Calculated properties

TiO₂ in P6₂22 | DFT (PBE) | cell volume per atom 20.1 Å³ per atom [experiment: TiO2 (P42/mnm): volume 10.41 Å³/atom (diffraction)]
CrMoN₂ in Pmm2 | MACE-MPA-0 (machine-learned potential) | cell volume per atom 9.1 Å³ per atom